Simulation summary

Formula	Space group	Case	Theory	Remark	Result	measured
antifluorite K2S	-	(111) face, thickness t = 17.0 Å	DFT (PBE)	-	ionization potential 3.06 eV	-
zinc-blende GaP	F-43m	(110) surface, 7.7 Å film	PBE+D4	doubtful: it includes the strain energy of another functional's geometry	surface energy per unit area 1.06 J m-2	surface energy = 1.5 J/m² (single crystal, (110) face, indentation bend fracture)
monoclinic GeSi2N4	Pm, no. 6	neutral vacancy on the nitrogen sublattice (V_N) (site 7 of 8), 28-atom supercell	DFT (PBE)	doubtful	net spin magnetic moment per cell 0.500 μB; maximum local spin moment 0.059 μB	-
S phase (MgCuAl2)	-	neutral vacancy on the aluminum sublattice (V_Al), 32-atom cell, chemical potentials of the pure elements	DFT (PBEsol)	-	ΔEf 1.73 eV	-
Sn2GeSi	-	(010) film, about 8 Å thick (on the ordered crystal's own axes), with Pb for the outermost Ge	DFT (PBEsol)	-	average nearest-neighbor distance ⟨dNN⟩ 2.681 Å; geometric thickness (center to center of the outermost atoms) 7.678 Å; nearest-neighbour separation between a substitutional atom and the host film 2.745 Å	-
ferroelectric LiTaO3	R3c, no. 161	-	MACE-MPA-0 (machine-learned potential)	-	average volume per atom 10.9 A^3/atom	volume = 10.57 Å³/atom (293 K, diffraction)
trigonal ordered Sn0.25Si0.25Ge0.5	P3m1, no. 156	neutral vacancy on the germanium sublattice (V_Ge) (next to 3 Ge and 1 Sn), 36-atom cell, chemical potentials of the pure elements	PET-OMAD-S (machine-learned potential)	-	ΔEf 2.21 eV	-
AlGa3Sb4	P3m1	-	DFT-LDA	doubtful: it includes the strain energy of another functional's geometry	formation energy -0.10 eV/atom	-